Simulation summary

compound & space group & functional & volume [Å³ per atom] & experiment \\
\hline
ZrPtGe & No. 11 & BEEF-vdW & 18.2 & ZrPtGe (Pnma): volume 16.91 Å³/atom (295 K, diffraction) \\